First-principles data

K2O4OsRb (100) [I-4m2, no. 119] (9.5 Å film) was studied in WC, where its WF equals 3.13 eV.

Al2Au2Zr [P4/nmm, no. 129] was studied in r²SCAN+SOC (remark: doubtful: it includes the strain energy of another functional's geometry), where its heat of formation equals -0.59 eV per atom.

Within PBEsol, Cu5Pd6V (010) [Cmmm, no. 65] (17.5 Å film) is found to have a surface energy σ of 1.79 J m⁻².

C2P2Ti3V [P3m1, no. 156] was studied in PET-MAD-S 1.6 (machine-learned potential), where its bulk modulus B_0 equals 187 GPa.

Al8CuPt3Ti4 [I4/mmm, no. 139] was studied in MACE-MPA-0 (machine-learned potential), where its bulk modulus B_0 equals 147 GPa.

Within RS-DDH, NaAuBr2 [R-3m] is found to have a calculated band gap of 5.31 eV.

Within HSE06, IrKS2 (11-20) [P-3m1, no. 164] (14.7 Å film) is found to have a calculated band gap of 1.48 eV.

Within r2SCAN, Bi substituting for Al in purple plague (AuAl2) [Fm-3m] (1 in 32) is found to have a DOS within ~0.4 eV of E_F of 0.303 states/eV per atom.

Within r²SCAN+rVV10, a substitutional Cu impurity at the Co site (CuCo) in L21 AlCo2Ti (1 in 16) is found to have a ΔE_sub of 0.69 eV.

Within PET-MAD-S 1.6 (machine-learned potential), ordered YP0.75Sb0.25 [Cmmm, no. 65] is found to have an elastic Debye temperature θ_D of 377.8 K.

A nanosheet of PtSe6SnTi [P312, no. 149] (1 layer) was studied in HISS+SOC, where its calculated band gap equals 1.18 eV.

When K2S3 (Cmc21) is measured, the volume is 27.08 Å³/atom (diffraction). Within PBEsol, K2S3 [Cmc21, no. 36] is found to have a cell volume per atom of 25.9 Å³/atom.